Calculated properties

According to PBEsol, YScTi [I4mm] has an atomic volume of 23.2 Å^3/atom.

At the PBEsol level, Lu2HfC2 [Immm] shows an atomic volume of 16.3 Å^3/atom.

At the r²SCAN level, Ge3Si4 [R-3m] shows an atomic volume of 21.1 Å^3/atom.

At the r²SCAN level, Ga2CuAsS2 [I-4m2] (-2% uniaxial strain along [100]) shows an atomic volume of 19.8 Å^3/atom.

At the vdW-DF2 level, AlNbO4 [P2/c] shows an atomic volume of 10.7 Å^3/atom.

At the r²SCAN level, PdC2 [Pa-3] shows an atomic volume of 10.3 Å^3/atom.

At the HSE06 level, Zn3AuSr [Fmm2] shows an atomic volume of 21.4 Å^3/atom.

At the MS2 level, rocksalt ZrC [Fm-3m] shows an atomic volume of 13.0 Å^3/atom. When it is measured, the volume is 12.98 Å³/atom (298 K, diffraction).

At the r²SCAN level, Al3In3N2Sb4 [P3m1] shows an atomic volume of 25.2 Å^3/atom.

According to PET-MAD-S 1.6 (machine-learned potential), anatase (TiO2) (-1% biaxial strain in the (100) plane) has an atomic volume of 11.2 Å^3/atom. In experiments on unstrained TiO2 (I41/amd), the volume is 11.37 Å³/atom (298 K, diffraction).

According to r2SCAN+D3(BJ), MgLiH3 [R3c] has an atomic volume of 9.1 Å^3/atom.

According to MACE-MPA-0 (machine-learned potential), cubic SnBaO3 [Pm-3m] has an atomic volume of 14.6 Å^3/atom. In experiments on it, the volume is 13.87 Å³/atom (diffraction).

At the HSE06 level, Na2KP [Pmmn] (+0.75% biaxial strain in the (001) plane) shows an atomic volume of 28.2 Å^3/atom.

According to r2SCAN+rVV10, PtNiF6 [R-3] has an atomic volume of 11.5 Å^3/atom. Measurements on PtNiF6 (R-3) find a volume of 12.00 Å³/atom (diffraction).

At the PBEsol level, TiAg2Cs2Se4 [C222] shows an atomic volume of 29.4 Å^3/atom.

At the rev-vdW-DF2 level, YCaS2 [R-3m] shows an atomic volume of 21.6 Å^3/atom.

According to r²SCAN, In2Al5P7 [R3m] has an atomic volume of 21.9 Å^3/atom.

According to r²SCAN, Ta3InB [Pm-3m] has an atomic volume of 16.8 Å^3/atom.

According to r²SCAN, Sn2Al3RhTi3 [P-62m] has an atomic volume of 17.7 Å^3/atom.

According to PET-OMat-S (machine-learned potential), cristobalite-type PNO [I2_12_12_1] (-1.6% uniaxial strain along [100]) has an atomic volume of 12.8 Å^3/atom.

According to GFN1-xTB (tight binding), InPd7 [I4/mmm] has an atomic volume of 15.9 Å^3/atom.

According to HSE06, Mg2SiGeO6 [C2/m] has an atomic volume of 8.6 Å^3/atom.

According to PBEsol, SnMg2GeN4 [I-4] has an atomic volume of 12.8 Å^3/atom.

According to PBEsol, Zr3MoSi2 [Fmm2] has an atomic volume of 17.4 Å^3/atom.